{"formula": "AlBaBO4", "sg": "Pna2_1", "xc": "r²SCAN", "volume [Å³ per atom]": 12.6}
{"formula": "Lu2CaO4", "sg": "Pnma", "xc": "r²SCAN", "volume [Å³ per atom]": 13.1, "experimental value": "volume = 13.29 Å³/atom (diffraction)"}
{"formula": "Ge", "sg": "P-3m1", "xc": "r²SCAN", "formation energy [eV per atom]": 0.08}
{"formula": "sodium lanthanum oxide (NaLaO2)", "sg": "I4_1/amd", "xc": "r²SCAN", "electronic permittivity by r2SCAN": 3.65}
{"formula": "Mn5H2F8", "sg": "I4_1md", "xc": "a study of an altermagnet's splitting in HSE06 (with r2SCAN+U's k-mesh correction)", "remark": "from a coarse k-mesh", "mean altermagnetic splitting in HSE06 [eV]": 0.190}
{"formula": "Ta5HfC3O", "sg": "R-3m", "xc": "r2SCAN+rVV10", "magnetic moment [μB per atom]": 0.00}
{"formula": "WCdCl6", "sg": "P-6m2", "xc": "r2SCAN+D4", "density [g/cm³]": 3.06, "energy above competing phases [meV/atom]": 182}
{"formula": "TcMnSr2O6", "sg": "P-3m1", "xc": "r2SCAN+U", "density [g/cm³]": 5.68, "energy above competing phases [meV/atom]": 50}
{"formula": "α-PdCl2", "sg": "Pnnm", "xc": "r²SCAN", "computed least direct gap [eV]": 1.48}
{"formula": "FeTcZr2", "sg": "Fm-3m", "xc": "r²SCAN", "density [g/cm³]": 8.12, "energy above competing phases [meV/atom]": 93, "cohesive energy [eV/atom]": 5.77, "states at Fermi level [per eV per atom]": 1.10}
{"formula": "K3Mo4O12", "sg": "P4/mmm", "xc": "r²SCAN", "computed band gap [eV]": 0.00}
{"formula": "molybdenum(IV) sulfide (MoS2)", "sg": "P-3m1", "xc": "PBE", "magnetic moment [μB per atom]": 0.00}
{"formula": "ZrPSe", "sg": "P4/nmm", "xc": "r²SCAN", "magnetic moment [μB per atom]": 0.00}
{"formula": "cubic double perovskite MoCrSr2O6", "xc": "HSE06", "computed band gap [eV]": 1.15}
{"formula": "ReWO4", "sg": "P2/c", "xc": "r²SCAN", "centre of the filled O p states [eV]": -5.83}
{"formula": "ThPbO3", "sg": "P4/nmm", "xc": "r2SCANh", "magnetic moment [μB per atom]": 0.00}
{"formula": "anti-Ruddlesden–Popper Ba4As2O", "sg": "I4/mmm", "xc": "PBE", "volume [Å³ per atom]": 33.4}
{"formula": "ThClF3", "sg": "Cmcm", "xc": "HSE06", "computed band gap [eV]": 6.50}
{"formula": "As2O3", "sg": "Fdd2", "case": "gap: HSE06, wavelength: 589, thickness: 500", "xc": "r2SCAN+rVV10 with independent particles and HSE06's gap", "electronic permittivity by independent particles": 3.75}
{"formula": "yttrium metaborate (YB3O6)", "sg": "R3", "xc": "r²SCAN", "bulk modulus [GPa]": 181}
{"formula": "Si2H5Cl2", "sg": "P1", "xc": "r2SCAN+D4", "formation energy [eV per atom]": -0.33}
{"formula": "RuMoGe", "sg": "Pnma", "xc": "r²SCAN", "magnetic moment [μB per atom]": 0.00}
{"formula": "La3BaNaO6", "sg": "R-3c", "xc": "r2SCANh", "computed band gap [eV]": 4.76}
{"formula": "CuZr2As2", "sg": "P6_3/mmc", "xc": "PBEsol", "density [g/cm³]": 7.52, "states at Fermi level [per eV per atom]": 0.50}
{"formula": "CoMgO3", "sg": "R-3", "xc": "r²SCAN", "formation energy [eV per atom]": -1.83}
{"formula": "ZnPbCs2F6", "sg": "Fm-3m", "xc": "r2SCAN+rVV10", "volume [Å³ per atom]": 17.9}
{"formula": "ThTbN2F", "sg": "P3m1", "xc": "r²SCAN", "density [g/cm³]": 9.49}
{"formula": "ThMn3CoB", "sg": "P6/mmm", "xc": "r²SCAN", "volume [Å³ per atom]": 14.6}
{"formula": "LiYTeS", "sg": "R3m", "xc": "HSE06", "computed band gap [eV]": 1.75}
{"formula": "HoBS3", "sg": "P6_3/m", "xc": "HSE06", "remark": "4f levels left out", "computed least direct gap [eV]": 2.91}
{"formula": "Co6HfLuB4", "sg": "P6/mmm", "xc": "r²SCAN", "density [g/cm³]": 10.18, "energy above competing phases [meV/atom]": 33, "cohesive energy [eV/atom]": 5.78, "states at Fermi level [per eV per atom]": 0.41}
{"formula": "Hf4TaNb3O18", "sg": "P1", "xc": "HSE06 with spin-orbit coupling", "excess of the least direct gap over the band gap by HSE06 with spin-orbit coupling [eV]": 0.23, "narrowing of HSE06's band gap by spin-orbit coupling [eV]": 0.00}